Computed values

GGA-PBEsol predicts that CdSSn (P2_1/m) (remark: doubtful: the cells may differ in a second way, such as a distortion that only some of them made, so their differences needn't come from the stated change) has a density of states N(E) averaged over approximately EF ± 0.4 eV of 0.261 states/eV per atom.
LDA gives TiMoSi4C6 (Pmm2) a density of states N(E) averaged over approximately EF ± 0.4 eV of 0.234 states/eV per atom.
As measured, FePd3 (Pm-3m) has an ordered moment of 3 μB (for Fe, neutron diffraction). LDA gives FePd3 (P4/mmm) a density of states N(E) averaged over approximately EF ± 0.4 eV of 1.021 states/eV per atom and a largest on-site spin moment of 3.247 Bohr magnetons.
HSE predicts that Pt2ScZn (Fmmm) has a density of states N(E) averaged over approximately EF ± 0.4 eV of 0.251 states/eV per atom.